Simulation summary

When TlReO4 (P21/c) is measured, the volume is 18.22 Å³/atom (diffraction). scheelite-type TlReO4 was studied in PBE, where its atomic volume equals 19.9 Å³/atom.

Li2Y2CdTe5 (No. 156) was studied in r²SCAN+rVV10, where its E_f equals -1.31 eV/atom.